Simulation summary

Within revPBE0, HgZn3STe3 [P3m1] (+0.8% biaxial strain in the (10-10) plane) is found to have a calculated direct band gap of 1.180 eV, an energy difference ΔE with respect to the unstrained lattice of 1.011 meV per atom and a ⟨σ∥⟩ (tension positive) of 0.703 GPa.
HfGeO4 [I41/a, tetragonal] ((001) plane strained biaxially by +2.4%) was studied in r2SCAN meta-GGA, where its calculated direct band gap equals 4.674 eV.
Within GW (G0W0@r2SCAN), Cs2H2S [C2/c, monoclinic] is found to have a calculated direct band gap of 4.858 eV.
Cs2KRbSe2 [P-4m2, tetragonal] (keeping the Cs2KRbTe2 lattice) was studied in HSE03+SOC, where its calculated direct band gap equals 2.009 eV.
Within DFT-LDA, hexagonal delafossite ScCuO2 ([0001] axis strained uniaxially by -1%) is found to have a calculated direct band gap of 2.357 eV. In the lab, unstrained ScCuO2 (3-layer polytype, R-3m) shows an optical gap of 3.88 eV (powder, UV-vis absorption spectra).
ordered Si0.375Ge0.625 [R3m, rhombohedral] was studied in HSE06 hybrid DFT, where its calculated direct band gap equals 1.185 eV.
AgCuSc2Se4 [I-42m] (+0.75% uniaxial strain along [001]) was studied in HISS+SOC, where its calculated direct band gap equals 2.655 eV.
LaYO3 [P-3m1, trigonal] (uniaxial [0001] strain of +2%, laterally clamped) was studied in DD-r2SCANH, where its calculated direct band gap equals 6.330 eV.
ordered GaP0.2As0.8 [I-4m2, tetragonal] ((001) plane strained biaxially by +0.8%) was studied in DD-RSH-CAM, where its calculated direct band gap equals 1.440 eV. In the lab, unstrained GaP0.2As0.8 (alloy, F-43m) shows a band gap of 1.62 eV (300 K).
B2AsSb [P-4m2, tetragonal] ([001] axis strained uniaxially by -2.25%) was studied in PBEsol+SOC, where its calculated direct band gap equals 0.591 eV.
NbTe2Br2 [P-1, triclinic] was studied in rVV10, where its calculated direct band gap equals 0.359 eV.
SiO2 [C2221, orthorhombic] ([001] axis strained uniaxially by +4.5%) was studied in HSE06 hybrid DFT (remark: doubtful: the cell's symmetry or starting geometry may have kept it from a lower structure), where its calculated direct band gap equals 7.416 eV. In the lab, unstrained SiO2 (P42/mnm) shows an optical gap of 8.75 eV (single crystal, 290 K, optical absorption threshold).
Within DD-RSH-CAM, BeZnSTe [R3m, rhombohedral] ([0001] axis strained uniaxially by +1.6%) is found to have a calculated direct band gap of 1.790 eV.
Within rVV10, MoCl6 [P-31m] (at 1 GPa) is found to have a calculated direct band gap of 0.801 eV.
Cd5STe4 [I-4] (+3.38% shear strain between [001] and [110]) was studied in HSE06 hybrid DFT, where its calculated direct band gap equals 1.461 eV, its energy difference ΔE with respect to the unstrained lattice equals 2.547 meV per atom and its shear stress equals 0.730 GPa.
Within evGW0@r2SCAN, Ba3SrNb2O9 [P-3m1] is found to have a calculated direct band gap of 4.954 eV.